DFT (PBE) predicts that Cd2HgSeTe2 (space group I-4m2) has a volume of 34.0 Å³ per atom.

DFT (PBEsol) predicts that zinc-blende InP (space group F-43m) (+2% biaxial strain in the (111) plane) has a volume of 26.1 Å³ per atom. As measured, unstrained InP (F-43m) has a volume of 25.27 Å³/atom (diffraction).

DFT (PBEsol) predicts that AgRu2W (space group Fm-3m) has a volume of 14.7 Å³ per atom.

DFT (PBE) predicts that rutile HfO2 (space group P4_2/mnm) has a volume of 12.7 Å³ per atom. In the lab, HfO2 (P21/c) shows a volume of 11.53 Å³/atom (diffraction).

DFT (PBEsol) gives kotulskite (PdTe) (space group P63/mmc) (-3.6% uniaxial strain along [0001]) a volume of 20.8 Å³ per atom. In experiments on unstrained PdTe (P63/mmc), the volume is 21.17 Å³/atom (diffraction).

DFT (PBEsol) predicts that delafossite InAgO2 (at 8 GPa) has a volume of 13.7 Å³ per atom. In experiments on InAgO2 (R-3m) at ambient pressure, the volume is 14.63 Å³/atom (diffraction).

PBEsol+D3(BJ) predicts that AlGaSb2 (space group P-4m2) (-1.2% biaxial strain in the (001) plane) has a volume of 27.7 Å³ per atom.

DFT (LDA) gives PtBiSe (space group P213) a volume of 21.8 Å³ per atom.

DFT (r2SCAN) gives VTiSi2 (space group P4/mmm) a volume of 15.4 Å³ per atom.

LDA+SOC predicts that L12 Pd3La (space group Pm-3m) has a volume of 17.4 Å³ per atom. As measured, it has a volume of 18.89 Å³/atom (diffraction).

GFN1-xTB (tight binding) predicts that InGa3P4 (space group P-4m2) has a volume of 23.1 Å³ per atom.

DFT (PBE) predicts that D022 Al3Ti (at 9 GPa) has a volume of 14.8 Å³ per atom.

DFT (PBE) gives Cd3HgS4 (space group P-43m) a volume of 26.7 Å³ per atom.

DFT (PBE) gives AlGa2N3 (space group I-4m2) a volume of 11.7 Å³ per atom.

DFT (PBEsol) predicts that Mg3ZnO4 (space group P4/mmm) has a volume of 9.5 Å³ per atom.

DFT (r2SCAN) gives cubic perovskite CdCsF3 (space group Pm-3m) (+2% biaxial strain in the (001) plane) a volume of 18.6 Å³ per atom.

GFN1-xTB (tight binding) gives wurtzite BP (space group P6_3mc) (+1% uniaxial strain along [0001]) a volume of 12.1 Å³ per atom. When unstrained BP (F-43m) is measured, the volume is 11.77 Å³/atom (diffraction).

r2SCAN+D3(BJ) predicts that CsCl-type CsBr (space group Pm-3m) (at 4 GPa) has a volume of 33.6 Å³ per atom.

DFT (PBE) gives WC-type NbN (-1% uniaxial strain along [11-20]) a volume of 10.9 Å³ per atom. In experiments on unstrained NbN (P-6m2), the volume is 10.44 Å³/atom (diffraction).

SevenNet-0 (machine-learned potential) predicts that SnInAg2 (space group P4/mmm) (remark: doubtful: it relaxed to a cell whose proportions differ from the given one's by over 8%) has a volume of 21.8 Å³ per atom.

DFT (r2SCAN) predicts that alpha-LiAlO2 (space group R-3m) has a volume of 8.0 Å³ per atom. In experiments on LiAlO2 (P41212), the volume is 10.43 Å³/atom (345 K, diffraction).

DFT (LDA) predicts that W2Ta (space group Fmmm) has a volume of 15.9 Å³ per atom.

PET-OMAD-S (machine-learned potential) gives AlInP2 (space group P-4m2) a volume of 22.8 Å³ per atom.

PET-OMAD-S (machine-learned potential) predicts that SiGe (space group Pmma) has a volume of 21.2 Å³ per atom.